{"compound": "LaFeSi2(100)", "space_group": "Cmcm", "system": "10.3 Å slab", "method": "HSE06", "net magnetic moment μ [μB per atom]": 0.70}
{"compound": "V5Cr3", "system": "film with its surfaces parallel to the (110) planes, approximately 8 Å thick, with Fe on the outermost Cr sites", "method": "r2SCAN", "average DOS within approximately ±0.2 eV of the Fermi level [states/eV per atom]": 0.978}
{"compound": "Cd2GeAs4", "space_group": "Pnma", "system": "Pb_{Ge}, site fraction 1/4", "method": "HSE06", "calculated maximum gap around the Fermi energy [eV]": 0.576, "calculated energy separation between the highest filled and lowest empty states [eV]": 0.576}
{"compound": "BaAuGe", "space_group": "P63/mmc", "system": "In substituting for Au, 1 in 8", "method": "optB88-vdW", "remark": "doubtful: it includes the strain energy of another functional's geometry", "substitution energy E_sub [eV]": 0.19}
{"compound": "Nb2PdAl3", "space_group": "P63/mmc", "system": "Hf_{Nb}, site fraction 1/12", "method": "HSE06", "average DOS within approximately ±0.4 eV of the Fermi level [states/eV per atom]": 0.315}
{"compound": "SnHfNb2S8", "space_group": "P2/m", "system": "neutral Sn_{S} (next to 1 Nb and 2 Sn), vs. pure elements, 24 atoms/cell", "method": "LDA", "remark": "doubtful: it includes the strain energy of another functional's geometry", "defect formation enthalpy ΔHf [eV]": 1.02}
{"compound": "TeI4", "space_group": "P-1", "system": "Cl_{I} (1-fold site), site fraction 1/24", "method": "r²SCAN+D3(BJ)", "remark": "doubtful: it includes the strain energy of another functional's geometry", "substitution energy E_sub [eV]": -0.35}
{"compound": "Ca4FeO5(100)", "space_group": "I4/m", "system": "7.3 Å slab", "method": "r2SCAN", "remark": "doubtful: the reference from which the result counts may be unsound", "specific surface energy [J/m^2]": 0.94}
{"compound": "Fe4Ni", "space_group": "R-3m", "system": "(10-11) surface, 8.4 Å film", "method": "BEEF-vdW", "net magnetic moment μ [μB per atom]": 2.31}
{"compound": "RbLaTl2Br6", "space_group": "R3", "system": "Se_{Br} (2-fold site), 8.33% Se doping", "method": "SCAN+rVV10", "calculated maximum gap around the Fermi energy [eV]": 2.809, "calculated energy separation between the highest filled and lowest empty states [eV]": 0.759}
{"compound": "BaTiO3", "space_group": "C2/m", "system": "neutral H_{i}, vs. pure elements, 30 atoms/cell", "method": "PBEsol", "defect formation enthalpy ΔHf [eV]": 0.57}
{"compound": "BeAg2SnTe3S", "space_group": "P1", "method": "PET-OMat-S (machine-learned potential)", "G_VRH [GPa]": 17.35, "Hill Young's modulus EH [GPa]": 45.96, "maximum zone-centre vibrational frequency of the computational cell [1/cm]": 510.8, "enthalpy of mixing ΔH_mix from the I-4 end members BeAg2SnS4 and BeAg2SnTe4 [meV atom⁻¹]": 12.96, "ν_VRH": 0.325, "polycrystalline longitudinal elastic wave velocity vl [km s⁻¹]": 3.470}
{"compound": "ZrMn6AlSn5", "space_group": "P-6m2", "system": "neutral Al_{Sn} (site 3 of 4), simulation box of 39 atoms", "method": "PBEsol", "average nearest-neighbor outward relaxation at the defect site [Å]": -0.032, "largest atomic shift in the host crystal [Å]": 0.074}
{"compound": "Mg3Y3IrZn2(10-10)", "space_group": "P-62m", "system": "18.5 Å slab", "method": "PBEsol", "work function Φ [eV]": 3.09}
{"compound": "Ag3Cu7", "space_group": "Pmmm", "method": "PBEsol", "remark": "without LO-TO splitting", "ω_max(Γ) [1/cm]": 249}
{"compound": "LaGe5", "space_group": "Immm", "system": "Al substituting for Ge (10-fold site), 1 in 20", "method": "PBEsol", "average DOS within approximately ±0.4 eV of the Fermi level [states/eV per atom]": 0.422}
{"compound": "TiHfPt2Se8", "space_group": "P2/m", "method": "r²SCAN+D3(BJ)", "remark": "doubtful: the gap is so narrow that the bands may be crossed or inverted", "calculated bandgap [eV]": 0.06}
{"compound": "Ga5As4Sb(100)", "space_group": "I-4m2", "system": "6.1 Å slab", "method": "HISS", "valence band maximum below the vacuum level [eV]": 5.30}
{"compound": "HfSnO4(001)", "space_group": "P2/c", "system": "10.5 Å slab", "method": "HSE06", "calculated bandgap [eV]": 4.11}
{"compound": "MoSSe", "space_group": "Pnnm", "method": "HSE06+D3", "calculated bandgap [eV]": 1.48, "observed": "MoSSe (P3m1): band gap = 1.96 eV (film, 1 layer, 13 K, scanning tunnelling spectroscopy)"}
{"compound": "Ba2Zn4Ga3Si", "space_group": "P-4m2", "method": "HSE06", "average DOS within approximately ±0.4 eV of the Fermi level [states/eV per atom]": 0.387}
{"compound": "L12 TiAl3", "system": "Au_{Al}, site fraction 1/24", "method": "PBEsol", "substitution energy E_sub [eV]": -1.06}
{"compound": "IrCo5Ni", "space_group": "I4mm", "system": "In_{Ir}, site fraction 1/5", "method": "r²SCAN+rVV10", "remark": "doubtful: it includes the strain energy of another functional's geometry", "substitution energy E_sub [eV]": -0.01}
{"compound": "Sc5Si2Sb", "space_group": "Fmmm", "system": "Lu_{Sc} (4-fold site), site fraction 1/20", "method": "r2SCAN", "average DOS within approximately ±0.4 eV of the Fermi level [states/eV per atom]": 1.074}
{"compound": "Ba3ScIr2O9", "space_group": "P-3m1", "system": "K_{Ba} (site 1 of 2), site fraction 1/6", "method": "r2SCAN", "substitution energy E_sub [eV]": 4.11}
{"compound": "Ta3B4", "space_group": "Immm", "system": "W_{Ta} (7-fold site), site fraction 1/15", "method": "HSE06", "average DOS within approximately ±0.4 eV of the Fermi level [states/eV per atom]": 0.242}
{"compound": "Th2NBiO(100)", "space_group": "I-4m2", "system": "8.1 Å slab", "method": "PBEsol", "specific surface energy [J/m^2]": 1.32}
{"compound": "SrPtZn", "space_group": "P4/nmm", "system": "neutral Sr_{Zn}, simulation box of 24 atoms", "method": "r2SCAN", "average nearest-neighbor outward relaxation at the defect site [Å]": 0.225, "largest atomic shift in the host crystal [Å]": 0.226}
{"compound": "GaGe2Sb", "space_group": "I-42d", "method": "r2SCAN", "lattice parameter a [Å]": 5.917, "c-axis lattice parameter [Å]": 11.89}
{"compound": "CsGdMnSe3", "space_group": "Cmcm", "system": "Cl_{Se} (next to 2 Mn), site fraction 1/18", "method": "PBEsol", "remark": "not the ground state", "total spin moment ms of the cell [μ_B]": 71, "max. atomic spin moment ms [μ_B]": 6.997}
{"compound": "Zr10Ga6C", "space_group": "P-31m", "method": "r2SCAN", "formation energy per atom [eV/atom]": -0.69}
{"compound": "W4Mo3(001)", "space_group": "C2/m", "system": "15.6 Å slab", "method": "PBEsol", "average DOS within approximately ±0.2 eV of the Fermi level [states/eV per atom]": 0.723}